γ-copper(I) bromide (space group F-43m)
functional: SCAN
volume: 22.4 Å³ per atom
lab value: volume = 23.03 Å³/atom (diffraction)

LaOBr (lanthanum oxybromide) (space group P4/nmm)
functional: SCAN
volume: 21.6 Å³ per atom
lab value: volume = 21.07 Å³/atom (diffraction)

C15 NbCo2 (space group Fd-3m)
functional: vdW-DF2
volume: 13.5 Å³ per atom
lab value: volume = 12.95 Å³/atom (diffraction)

Pb$_3$(B$_3$O$_7$)(NO$_3$) (space group Pnma)
functional: AM05
volume: 14.1 Å³ per atom
lab value: volume = 13.46 Å³/atom (293 K, diffraction)

rock-salt titanium nitride (space group Fm-3m)
functional: rVV10
volume: 9.8 Å³ per atom
lab value: volume = 9.51 Å³/atom (diffraction)

Heusler Mn$_2$VAl
functional: MACE-MPA-0 (a learned potential that was trained on PBE), at its own relaxed structure and not DFT's
volume: 12.2 Å³ per atom

fluorite cadmium fluoride
functional: OFR2
volume: 12.9 Å³ per atom
lab value: volume = 13.03 Å³/atom (diffraction)

D024 HfPd$_3$ (space group P6$_3$/mmc)
functional: revPBE+D3
volume: 15.4 Å³ per atom
lab value: volume = 15.57 Å³/atom (diffraction)

Sr$_2$Si$_5$N$_8$ (space group Pmn2$_1$)
functional: LAK
volume: 12.2 Å³ per atom

Tl$_2$TeI$_6$ (space group P2$_1$/c)
functional: r²SCANh
volume: 42.4 Å³ per atom
lab value: volume = 40.12 Å³/atom (diffraction)

famatinite-type Cu$_3$SbSe$_4$
functional: LAK
volume: 24.1 Å³ per atom
lab value: volume = 22.59 Å³/atom (diffraction)

tetragonal cerium dicarbide (space group I4/mmm)
functional: BEEF-vdW
volume: 15.8 Å³ per atom
lab value: volume = 16.21 Å³/atom (diffraction)

SbSeI (antimony selenoiodide) (space group Pnma)
functional: revPBE
remark: it relaxed far from the starting structure
volume: 54.9 Å³ per atom
lab value: volume = 31.15 Å³/atom (diffraction)

layered perovskite strontium pyroniobate (space group Cmc2$_1$)
functional: r²SCAN+D4
volume: 13.8 Å³ per atom
lab value: volume = 13.58 Å³/atom (diffraction)

BaSn5 (space group P6/mmm)
functional: BEEF-vdW
volume: 31.6 Å³ per atom

B$_6$P (boron subphosphide) (space group R-3m)
functional: RPBE
volume: 8.9 Å³ per atom

LuNiC$_2$ (space group Amm2)
functional: rev-vdW-DF2
volume: 11.4 Å³ per atom

rutile titanium dioxide (space group P4$_2$/mnm)
functional: PET-OMat (a learned potential that was trained on PBE), at its own relaxed structure and not DFT's
volume: 10.7 Å³ per atom
lab value: volume = 10.40 Å³/atom (diffraction)

Hg2SO4 (space group P2/c)
functional: PET-MAD (a learned potential that was trained on r²SCAN), at its own relaxed structure and not DFT's
volume: 17.0 Å³ per atom
lab value: volume = 16.61 Å³/atom (diffraction)

MnP-type iridium monosilicide
functional: vdW-DF-cx
volume: 14.1 Å³ per atom
lab value: volume = 13.99 Å³/atom (diffraction)

K$_3$CdB$_5$O$_{10}$ (space group P2$_1$/c)
functional: PBE0
remark: it relaxed far from the starting structure
volume: 14.5 Å³ per atom
lab value: volume = 13.75 Å³/atom (296 K, diffraction)

Tl$_2$TeBr$_6$ (space group P4/mnc)
functional: PBE+D3
remark: D3 may have made this false
volume: 34.5 Å³ per atom
lab value: volume = 33.10 Å³/atom (diffraction)

Na$_2$O$_2$ (sodium peroxide) (space group P-62m)
functional: r²SCAN
volume: 12.0 Å³ per atom
lab value: volume = 12.48 Å³/atom (diffraction)

inverse spinel magnesium ferrite (space group Imma)
functional: PBEsol, at 300 K with vibrations, on the crystal relaxed again in that
volume: 10.3 Å³ per atom
lab value: MgFe2O4 (P4122): volume = 9.98 Å³/atom (diffraction)